Calculated properties

At the WC level, NaSbSe2 in #166 ((11-20) in-plane biaxial strain of -0.75%) shows a computed smallest direct gap of 0.877 eV. Experiment gives unstrained NaSbSe2 (Fm-3m) a band gap of 1.3 eV (298 K, approximate).

At the HSE06 level, Ba3Lu4O9 in #155 ((0001) in-plane biaxial strain of +1%) shows a computed smallest direct gap of 4.631 eV. Experimentally, unstrained Ba3Lu4O9 (R3) has a band gap of 5.64 eV (powder, diffuse reflectance).

At the M06-HF level, MgPb2SnSe4 in #12 (at p = 2 GPa) shows a computed smallest direct gap of 4.699 eV.

At the PBEsol level, lead(II) sulfide in #11 (at p = 3 GPa) shows a computed smallest direct gap of 0.429 eV. In experiments on PbS (rocksalt, Fm-3m) at ambient pressure, the smallest direct gap is 0.41 eV (300 K, direct).

According to HSE06, BaClBr in Pnma has a computed smallest direct gap of 6.220 eV.

At the HSE06 level, Co4P4SeS3 in #146 ((10-10) in-plane biaxial strain of +2.4%) shows a computed smallest direct gap of 2.151 eV.

At the r²SCAN+rVV10 level, WSTe in R3m shows a computed smallest direct gap of 1.633 eV.

According to HSE06, ferroelectric orthorhombic hafnia (-4.5% [001] uniaxial strain) has a computed smallest direct gap of 6.078 eV. As measured, unstrained HfO2 (phase not stated) has a smallest direct gap of 5.9 eV.

At the r²SCAN0 level, Li2TlGaTe4 in I-4 (+2% uniaxial strain along [001]) shows a computed smallest direct gap of 2.482 eV.

At the mBJ level, Ag2Cu2TiS4 in #121 shows a computed smallest direct gap of 1.956 eV.

At the MS0 level, GaAlB3N5 in #160 (+1.5% biaxial strain in (0001), no Poisson relaxation) shows a computed smallest direct gap of 3.940 eV.

According to LDA, K3BO3 in #176 (using the Tl3BO3 cell parameters) has a computed smallest direct gap of 1.065 eV.

At the HSE06 level, MgCdZnS3 in #186 shows a computed smallest direct gap of 2.885 eV.

At the r²SCAN level, AuSiAs in #160 shows a computed smallest direct gap of 1.571 eV.

At the HSEsol level, RbTlHfF6 in P312 (on the lattice of CsTlHfF6) shows a computed smallest direct gap of 6.500 eV.

At the HSE06 level, CuGaSeTe in I212121 (+1.6% biaxial strain in the (100) plane) shows a computed smallest direct gap of 1.105 eV, an energy relative to the unstrained cell of 2.709 meV/atom and a mean in-plane stress, positive in tension of 1.198 GPa. Experimentally, CuGaSeTe (I-42d) has a band gap of 1.5 eV (film, optical transmittance and reflectance).

At the B3PW91 level, BeZn3S2Se2 in Cmm2 shows a computed smallest direct gap of 3.556 eV.

According to HSE06, ordered MgS0.2Se0.8 in #71 (+2.4% [010] uniaxial strain) has a computed smallest direct gap of 2.802 eV.

According to QSGW, CsTiO6Cl in P312 has a computed smallest direct gap of 4.866 eV.

At the B3LYP level, In3GaAlN5 in #160 ((10-10) in-plane biaxial strain of -3%) shows a computed smallest direct gap of 1.668 eV, an energy relative to the unstrained cell of 23.98 meV/atom and a mean in-plane stress, positive in tension of -9.332 GPa.

At the rev-vdW-DF2 level, silicon phosphide in #166 ((0001) in-plane biaxial strain of -1%) shows a computed smallest direct gap of 2.000 eV. Experimentally, unstrained SiP (Cmc21) has a band gap of 1.71 eV.

According to HLE16, CsGaAsH in #156 has a computed smallest direct gap of 1.328 eV.

At the HSE12s level, RbK2AgO2 in #139 shows a computed smallest direct gap of 2.964 eV.

At the DSH+SOC level, Ti2Pt2GeSi in #160 ((0001) in-plane biaxial strain of -2%) shows a computed smallest direct gap of 1.929 eV.